Computed values

We ran PBEsol on ordered Cd0.25Zn0.75Te0.25S0.25Se0.5 in Amm2 and found that its mean atomic volume is 24.3 Å³ per atom.
When AgScSiSe$_{4}$ in I$\bar{4}$, #82 is calculated with r²SCAN (remark: without LO-TO splitting), the highest Γ-point phonon frequency is 414 cm-1.
We ran PBEsol on CrCu$_{5}$ in Cmmm, #65 (at the lattice parameters of CrRh$_{5}$) (remark: without LO-TO splitting) and found that its highest Γ-point phonon frequency is 214 cm-1.
When IrO2 in P42/mnm (+1.12% shear strain between [100] and [001]) is calculated with PBEsol, the electronic DOS in a window of about ±0.2 eV centered on the Fermi energy is 0.475 states/eV per atom, the elastic strain energy is 0.461 meV/atom and the shear stress σ$_{s}$ is 1.255 GPa.
We ran ωB97X on BaSr$_{3}$Mg$_{2}$As$_{2}$P$_{2}$ in Cm, #8 (remark: doubtful: it includes the strain energy of another functional's geometry) and found that its formation energy referenced to the Cm phases of BaSr$_{3}$Mg$_{2}$As$_{4}$ and BaSr$_{3}$Mg$_{2}$P$_{4}$ is -7.699 meV/atom.
We ran PBEsol on Fr$_{2}$AgYBr$_{2}$Cl$_{4}$ in I4/mmm, #139 and found that its θ$_{D}$ from the mean sound velocity is 146.2 K.
When LiAlI$_{4}$ in I$\bar{4}$, #82 (-1% (100) biaxial strain) is calculated with TM (remark: doubtful: the cell may not be fully relaxed), the mean atomic volume is 37.7 Å³ per atom.
We ran HSEsol on LaAg2Al2 in I4/mmm (at 1.5 GPa) and found that its softest optical mode frequency at q = 0 (negative if unstable) is 59.95 cm-1.
When YIn$_{2}$GaN$_{4}$ in P$\bar{4}$2m, #111 is calculated with PET-OMat-S (machine-learned potential), the G$_{VRH}$ is 48.20 GPa, the polycrystalline Young's modulus (Hill) is 127.7 GPa, the elastic constant C$_{11}$ is 168.2 GPa, the elastic constant C$_{12}$ is 102.1 GPa, the elastic constant C$_{13}$ is 99.09 GPa and the elastic constant C$_{33}$ is 158.2 GPa.
When Rh$_{2}$Au$_{3}$ in I4/mmm, #139 is calculated with PBEsol (remark: doubtful: two programs disagree under PBEsol), the net spin moment is 0.22 μB/atom.
We ran optB88-vdW on CaZnSn in P6$_{3}$/mmc, #194 and found that its mean atomic volume is 24.6 Å³ per atom. When CaZnSn (P63mc) is measured, the volume is 23.86 Å³/atom (diffraction).
When Ba4N2HI in R-3m (+1.5% uniaxial strain along [0001]) is calculated with r²SCAN, the a-axis lattice constant is 4.103 Å, the lattice constant c is 46.33 Å, the mass per unit volume is 5.202 g cm⁻³, the mean nearest-neighbor separation is 2.937 Å, the minimum first-shell distance around I is 3.661 Å and the longest center-to-vertex distance in the I coordination polyhedron is 3.661 Å.